Computed values

1. Ba1 F6 V1 (R-3m): GAM volume 15 Å³/atom
2. Al1 Co1 Ni2 (P4/mmm): MS-B86bl volume 11 Å³/atom
3. AlB2-type zirconium boride (P6/mmm): LDA volume 10 Å³/atom; vs lab value: volume 10.18 Å³/atom (diffraction)
4. AuPdSn4 (I-4m2): r2SCAN volume 23 Å³/atom
5. Cu1 Ni2 (P-3m1), under biaxial strain of +1.5% in the (0001) plane: PBEsol volume 11 Å³/atom
6. CdNbF6 (Fm-3m): r2SCAN volume 19 Å³/atom
7. Co1 Ni2 Pt2 Rh1 (Cm): PBEsol volume 13 Å³/atom
8. Ca3 O1 Si1 (Imma), [100] axis strained uniaxially by -2%: MACE-MPA-0+D3(BJ) (machine-learned potential) volume 20 Å³/atom; vs lab value: unstrained Ca3 O1 Si1 (Pnma): volume 20.98 Å³/atom (diffraction)
9. PuRh3 (Pm-3m), +1% biaxial strain in the (110) plane: r2SCAN volume 16 Å³/atom; vs lab value: unstrained PuRh3 (Pm-3m): volume 16.11 Å³/atom (diffraction)
10. In6 Pd1 (P4/mmm): r2SCAN volume 25 Å³/atom
11. Mg3 Ni1 (Pm-3m): PBEsol volume 17 Å³/atom
12. Hg1 S1 Se1 Zn1 (P2/m): PET-OMat-S (machine-learned potential) volume 21 Å³/atom